Simulation summary

Experimentally, Gd3GaO6 (Cmc21) has a volume of 13.90 Å³/atom (293 K, diffraction). r2SCAN, at 300 K with vibrations gives Gd3GaO6 (space group Cmc21) a r2SCAN volume at 300 K including vibrational effects of 14.01 Å³ per atom.
strained cells' levels (r2SCAN, without spin-orbit coupling) predicts that Ag2Ga2SeS3 (space group C2) has a hole deformation potential of 2.4 eV.
HSE06, on the structure from r2SCAN+U, of the electrons alone, at long wavelengths predicts that corundum-type V2O3 has an optical birefringence of 0.005 and a real part of the refractive index of 2.387.
HSE gives Sr2MgAs2 (space group Ibam) (temperature: 300) a κL,c (300 K, BTE, HSE06) of 2.79 W m⁻¹ K⁻¹.
r²SCAN gives CrNi6Ga (space group P4/mmm) a mass per unit volume of 8.97 g/cm^3, a decomposition energy ΔEd (compound minus competing phases) of 9 meV per atom, a cohesive energy Ec of 4.41 eV/atom and an electronic density of states at the Fermi level N(EF) of 0.91 per eV per atom.
Boltzmann equation in r2SCAN, with Sn's mass set to 72.6 gives Pb3SnO8 (space group Immm) (temperature: 300, mass of: Sn, mass: 72.6) a mean fractional linewidth ⟨Γ/ω⟩ at T = 300 K from the phonon BTE (r2SCAN, one element assigned a different mass) of 1.50 %, an off-diagonal share of the phonon thermal conductivity at 300 K from r2SCAN Boltzmann transport with one atomic species assigned a different mass of 2.49 %, a four-phonon scattering fraction for heat-carrying modes at 300 K from the Boltzmann transport equation with r2SCAN and an altered atomic mass for one element of 8.2 % and a phonon MFP at 50% κL accumulation at 300 K from the r2SCAN BTE with the atomic mass of one element modified of 41.9 nm.
r²SCAN predicts that InSn2Te3 (space group P-3m1) has an rms Fermi velocity of 7.10 10⁵ m/s, a plasma frequency ωp along a of 3.60 eV, a plasma energy along the b direction of 3.60 eV and a plasma frequency along the c axis of 4.14 eV.
r2SCAN, with independent particles predicts that Ba2NpO5 (space group C2/c) (gap: own, wavelength: 248, period: 100, width: 30, height: 150) has a n_film(248 nm) of 2.34 and an imaginary part of the film's refractive index at 248 nm of 0.51.
r2SCAN, from the Fermi surface predicts that LiRu6P4 (space group P-6m2) has a mean intraband plasma frequency of 2.91 eV.
r2SCAN+rVV10 gives Li2SrSiTe4 (space group I-42m) a mass per unit volume of 4.48 g/cm^3, a decomposition energy ΔEd (compound minus competing phases) of -3 meV per atom and a cohesive energy Ec of 3.50 eV/atom.
HSE predicts that MgBeSe2 (space group I-42d) has a κL along the highest-κL direction (BTE, HSE06, 300 K) of 20.04 W m⁻¹ K⁻¹.
Meep, on r2SCAN predicts that LaMn2Si2 (space group I4/mmm) has a contrast for dense lines and spaces on the mask of 94.0 % and a mask-induced best-focus difference between two pitches of 7.6 nm.
r2SCAN+rVV10, from the optical spectrum predicts that LiSr3Cd (space group Cmcm) has a plasma frequency of the Drude term of 3.16 eV.
r2SCAN+rVV10 predicts that Sr2Mg2Sb3 (space group C2/m) has an average volume per atom of 31.1 Å³ per atom.
r²SCAN predicts that a Ti3Co4Cu(01-18) slab (space group R-3m) has a surface energy σ of 2.35 J/m².
r2SCAN+DMFT at 600 K with a fixed double counting, paramagnetic, with an assumed rate for phonons gives Fe4Co8Ga3Ge (space group R-3m) a ρ_DMFT(600 K) of 195 μΩ-cm and a S(600 K) from paramagnetic DMFT of -25 uV/K.
HSE06 with spin-orbit coupling where it matters, over all directions predicts that TlTbCl4 (space group C2/c) (remark: without spin-orbit coupling) has an electron effective mass m* of 2.21 m_0.
HSE predicts that In2Ga4O9 (space group P-3c1) has a calculated bandgap of 3.75 eV.
Slack's formula on r2SCAN's elastic constants gives MgZnS2 (space group Pna2_1) a lattice thermal conductivity at 300 K from the Slack model of 1.94 W m⁻¹ K⁻¹.
r²SCAN predicts that the (11-20) surface of GdCdSn (space group P63/mmc) has a WF of 4.14 eV.
r2SCAN+rVV10 predicts that the (023) surface of Ti4GaC2 (space group Cmcm) has a WF of 3.84 eV.
r2SCAN+rVV10 predicts that TaCo3Ga2 (space group P-3m1) has a formation energy of -0.29 eV/atom.
r²SCAN predicts that Ti3SnO (space group Pm-3m) has a hyperbolic bandwidth of 0.00 eV, a C* (CIE L*C*h) of 13, a lightness L* of 80, a red–green coordinate a* of -1, a yellowness (b*) of 13 and a smallest principal plasma frequency ħω_p of 4.02 eV.
Measurements on MgCO3 (R-3c) find a volume of 9.32 Å³/atom (diffraction). r2SCAN+rVV10 gives magnesite (MgCO3) an average volume per atom of 9.2 Å³ per atom.